Simulation summary

Pb2Si3C5 (space group R3m)
functional: DFT-PBEsol
formation enthalpy: 0.67 eV per atom

Ca2BiNbO6 (space group P4/mmm)
functional: DFT-PBE
lowest q = 0 optical phonon frequency ν_opt (minus sign if imaginary): -239.2 1/cm

Al2CoCu intermetallic (space group P4/mmm), with the lattice vectors of Ti2CoCu
functional: DFT-PBEsol
net magnetic moment μ: 0.12 Bohr magnetons per atom

ordered Si0.5Ge0.5 (space group Pmna)
functional: DFT (LDA)
mean atomic volume: 21.1 Å^3/atom

ordered AsSbSe1.5Te1.5, 2D form
functional: DFT-PBE
remark: doubtful
CBM depth below vacuum: 4.73 eV

Ba2YNbO6 (barium yttrium niobium oxide) (space group Fm-3m)
functional: DFT-PBEsol
remark: doubtful
lowest q = 0 optical phonon frequency ν_opt (minus sign if imaginary): -102.7 1/cm

TiTaNb2Co8 (space group R3m)
functional: DFT (r2SCAN)
a: 4.699 Å
c lattice constant: 23.04 Å
crystallographic density Dx: 10.02 g/cm^3
nearest-neighbor distance averaged over all atoms: 2.453 Å
smallest first-neighbour distance of niobium: 2.683 Å
longest Nb bond length in the first coordination shell: 2.937 Å

LaVSe4 (lanthanum vanadium selenide) (space group P2/m)
functional: DFT (LDA)
DOS near EF (about ±0.2 eV): 0.702 states/eV per atom
spin polarization P close to the Fermi level: 62.65 %
largest single-site spin moment (m_max): 1.709 μB

ordered NiGe0.5Si0.5 (space group P21/m)
functional: DFT-PBE
a: 5.292 Å
lattice parameter b: 3.405 Å
c lattice constant: 5.765 Å
crystallographic density Dx: 6.973 g/cm^3
nearest-neighbor distance averaged over all atoms: 2.316 Å
interaxial angle β in the conventional cell: 90.06 degrees

tetragonal TlS (space group I4/mcm)
functional: DFT-PBEsol
mean atomic volume: 25.3 Å^3/atom
experiment: volume 25.76 Å³/atom (diffraction)

ordered W0.5Mo0.5Se2 (space group Pmmn)
functional: r2SCAN+D3(BJ)-ATM
lowest q = 0 optical phonon frequency ν_opt (minus sign if imaginary): 21.69 1/cm

ordered Sr0.5Ca0.5RuO3 (space group I-42m), +3% [110] uniaxial strain
functional: DFT-PBEsol
mean atomic volume: 11.6 Å^3/atom

VMo3Ge4Si4 (space group Imm2)
functional: DFT-PBE
longest Si bond length in the first coordination shell: 2.781 Å

olivine-type MgAl2S4, (010) plane strained biaxially by +2.25%
functional: PET-OMat-S+D3(BJ) (machine-learned potential)
strain energy: 8.640 meV/atom
mean in-plane normal stress in the tension-positive convention: 3.211 GPa

Ti2N2O (space group Cmc21)
functional: DFT-PBEsol
CBM effective mass: 0.93 m₀

ZrMoN2 (zirconium molybdenum nitride) (space group P-3m1), (11-20) plane strained biaxially by +3%
functional: r2SCAN+rVV10
calculated band gap: 0.00 eV